First-principles data

SiSb$_{2}$ [Pa-3, cubic] by PET-OMAD-S (machine-learned potential) (remark: without LO-TO splitting) → highest zone-center phonon frequency 251 cm-1
L10 NiFe [P4/mmm] by PET-OMat-S (machine-learned potential) → volume 11.2 Å³/atom; vs lab value: volume 11.49 Å³/atom (diffraction)
Mn2FeNi [P4/mmm] by SevenNet-l3i5 (machine-learned potential) (remark: doubtful: it relaxed to a cell whose proportions differ from the given one's by over 8%) → formation energy 0.01 eV/atom
SnSi2O6 [C222], +1.6% biaxial strain in the (001) plane, other dimensions held by rigid-ion Morse (force field) → energy relative to the unstrained cell 5.819 meV/atom, mean in-plane stress, positive in tension 3.385 GPa
In$_{3}$PSb$_{2}$ [P3m1, trigonal] by PET-OMat-S (machine-learned potential) → bulk modulus 41 GPa
ordered Ge$_{0.5}$Si$_{0.5}$O$_{2}$ [Pmn2$_{1}$, orthorhombic] by r2SCAN meta-GGA → computed smallest direct gap 3.675 eV
ferrite (Fe) by WC → net magnetic moment 2.13 μB/atom; vs lab value: saturation moment per atom 2.219 μB (0 K)
rock-salt GaAs [Fm-3m, cubic] by RPBE → volume 20.6 Å³/atom; vs lab value: GaAs (F-43m): volume 22.59 Å³/atom (diffraction)
ordered Ba$_{0.5}$Ca$_{0.5}$Hf$_{0.5}$Ti$_{0.5}$O$_{3}$ [I-4, tetragonal], at 5 GPa by optB88-vdW → computed smallest direct gap 2.998 eV
HfSSe, ultrathin sheet by r2SCAN meta-GGA (remark: doubtful) → electron affinity 4.91 eV
fcc Au by CHGNet 0.3.0 (machine-learned potential) → longitudinal speed of sound in a polycrystal 2.556 km/s, transverse speed of sound in a polycrystal 0.655 km/s, elastic Debye temperature 84.68 K; vs lab value: longitudinal speed of sound 3.24 km/s (293 K, hard drawn), transverse speed of sound 1.2 km/s (polycrystal, 295 K), Debye temperature 165 K (compiled low-temperature limit)
Nb6RhPt [P4/mmm] by DFT (PBEsol) → density of states within about 0.2 eV of the Fermi level 0.972 states/eV per atom
theta-Al$_{2}$O$_{3}$, +4.5% uniaxial strain along [010] by DFT (PBE) → energy relative to the unstrained cell 18.09 meV/atom, uniaxial stress, positive in tension 13.02 GPa
ordered Mg$_{0.25}$Cd$_{0.75}$S$_{0.5}$Se$_{0.5}$ [Amm2, orthorhombic], +2.4% biaxial strain in the (010) plane by DFT (PBEsol) → longest distance from Se to its first shell of neighbours 2.635 Å, strain normal to the (010) plane -2.285 %
lead zirconium titanium oxide Pb$_{3}$ZrTi$_{2}$O$_{9}$ [Pm, monoclinic] by rSCAN (remark: doubtful) → mean electron effective mass 1.09 m_e
scandium tantalum oxide ScTaO$_{4}$ [Pnc2, orthorhombic], +1.6% uniaxial strain along [001] by MACE-MPA-0 (machine-learned potential) (remark: without LO-TO splitting) → highest zone-center phonon frequency 821 cm-1
aluminum carbide AlC [P6$_{3}$/mmc, hexagonal] by DFT (PBE) (remark: without LO-TO splitting) → highest zone-center phonon frequency 653 cm-1
ordered Si$_{0.625}$Ge$_{0.375}$ [P-43m, cubic] by DFT-LDA → formation energy 0.01 eV/atom
1T-SnSe$_{2}$ [P-3m1, trigonal] by HSE06@PBE → computed band gap 0.91 eV; vs lab value: band gap 1.0 eV (CdI2 type (C6), indirect)
strontium lead titanium oxide SrPbTi$_{2}$O$_{6}$ [Fm-3m, cubic] by DFT (PBE) → computed band gap 2.00 eV; vs lab value: Pb0.5Sr0.5TiO3 (alloy): optical gap 3.55 eV (film)
V$_{7}$NiO$_{12}$F$_{4}$ [Cm, monoclinic] by PBE+U → net magnetic moment 0.46 μB/atom
barium hafnium titanium oxide Ba$_{3}$HfTi$_{2}$O$_{9}$ [P4mm, tetragonal], -3% uniaxial strain along [001] by r2SCAN+rVV10 → computed band gap 2.17 eV
HfTi2TaO8 [Pmmm] by SevenNet-l3i5 (machine-learned potential) → bulk modulus 209 GPa
alpha-Zr [P6$_{3}$/mmc, hexagonal] by r2SCAN meta-GGA (remark: doubtful) → mean Fermi velocity 3.504 10⁵ m/s